Calculated properties

Ga2AgPtSr (#129) by PET-OMat-S (machine-learned potential) → lowest optical phonon at the zone centre (negative if imaginary) 42.34 cm⁻¹
Sc2Se3 (#70) by DFT-HSE06 → density 4.480 g/cm³, mean distance to the nearest neighbour 2.685 Å, lattice constant a 7.727 Å, lattice constant b 10.88 Å, lattice constant c 23.06 Å, mean distance from Se to its 4 nearest neighbours 2.704 Å; vs expt.: density 4.55 g/cm³ (Sc2S3 type, orthorhombic, 298 K), a = 7.668, b = 10.846 Å (diffraction cell quoted from ICSD 651804, on the paper's own axes)